First-principles data

Within r²SCAN, Ba$_{3}$Nd$_{2}$Y$_{2}$O$_{9}$ (space group R32) (remark: without LO-TO splitting) is found to have a highest zone-center phonon frequency of 633 cm⁻¹.
KTl$_{2}$Bi (space group Fm-3m) was studied in r2SCAN+rVV10, from the optical spectrum, where its plasma energy of the free electrons equals 2.47 eV.
Zr$_{2}$Ir (space group I4/mcm) was studied in r²SCAN, where its formation energy equals -0.7 eV per atom.
CaRu$_{2}$As$_{2}$ (space group I4/mmm) was studied in GGA-PBEsol, where its volume equals 18 Å³ per atom.
LiScBe$_{4}$ (space group Cmmm) was studied in a learned potential, on a structure that the potential relaxed and DFT didn't, where its volume by a learned potential, on a structure that it relaxed and DFT didn't equals 11.44 Å³ per atom, its formation energy by a learned potential, on a structure that it relaxed and DFT didn't equals -0.022 eV per atom and its energy above rivals by a learned potential, on a structure that it relaxed and DFT didn't equals 132 meV per atom.
Within r²SCAN, RbSrLaTi$_{3}$O$_{9}$ (space group Cm) is found to have a formation energy of -3.3 eV per atom.
Within crystal optics for second-harmonic generation (r2SCAN+rVV10's bands, shifted to HSE06's gap), Ca(IO3)(OH) (space group P1) (wavelength: 1064) is found to have a birefringence at 1064 nm of 0.218 and a shortest phase-matched harmonic of 265 nm.
Zr$_{3}$As$_{2}$S (space group R-3m) was studied in r²SCAN, where its resistivity at 300 K equals 44 μΩ cm.
When BN (F-43m) is measured, the volume is 5.91 Å³/atom (diffraction). Within r2SCAN+D4, BN (space group P-6m2) is found to have a volume of 9 Å³ per atom.
LaHgI$_{5}$ (space group Cm) was studied in HSE06+D3, where its calculated band gap equals 2.1 eV.
Within r2SCAN+rVV10, InSn$_{5}$Ta$_{2}$S$_{4}$ (space group P-6m2) is found to have a net magnetic moment of 0.0 μB per atom.
BaTmCuFeO5 (space group P4mm) was studied in r²SCAN (remark: 4f moments left out), where its net magnetic moment equals 0.0 μB per atom.
Within HSE06+D3, Pb$_{2}$HgBr$_{2}$F$_{2}$ (space group I4/mmm) is found to have a net magnetic moment of 0.0 μB per atom.
LiNbTe$_{2}$ (space group P2$_{1}$/m) was studied in r²SCAN, where its volume equals 23 Å³ per atom.
Within the Wannier-Mott model (on r2SCAN's masses and permittivity), CuZn$_{2}$GaTe$_{4}$ (space group I-42m) is found to have a radius of the exciton by the Wannier-Mott model of 72.7 Å and a binding energy of the exciton by the Wannier-Mott model of 0.011 eV.
Within r2SCAN, of the electrons alone, at long wavelengths, Li2CaSiO4 (space group I-42m) is found to have a refractive index of 1.703 and a birefringence of 0.021.
Within r²SCAN, Rh$_{2}$IrSn (space group I4/mmm) is found to have a volume of 15 Å³ per atom.
Within GGA-PBE, Os2ZrAl (space group Fm-3m) is found to have a density of 13.08 g/cm³, an energy above competing phases of 73 meV/atom, a cohesive energy of 7.02 eV/atom and a states at Fermi level of 0.86 per eV per atom.
Within r2SCAN, for the best-conducting or the mean polarisation, CaB$_{5}$As (space group P4mm) is found to have an energy of the lowest plasmon for the best-conducting or the mean polarisation of 16.66 eV.
LiAg$_{2}$H$_{3}$S$_{3}$ (space group Cm) was studied in HSE, where its calculated least direct gap equals 2.66 eV.
Within r²SCAN, NaSnF$_{3}$ (space group R3c) is found to have a density of 3.78 g/cm³, an energy above competing phases of 27 meV/atom and a cohesive energy of 4.03 eV/atom.
Within r²SCAN, La$_{2}$MgO$_{4}$ (space group I4/mmm) is found to have a density of 6.40 g/cm³, an energy above competing phases of 42 meV/atom and a cohesive energy of 6.43 eV/atom.
PaSnN3 (space group R3c) was studied in optB86b-vdW, where its volume equals 14 Å³ per atom.
Within an independent-particle absorption spectrum (r2SCAN+rVV10, shifted to HSE06's gap), Cd$_{2}$PCl$_{2}$ (space group P2$_{1}$/c) is found to have a birefringence at 589 nm of 0.049, a refractive index at 589 nm of 2.40 and a calculated height of the onset of absorption above the band gap of 0.77 eV.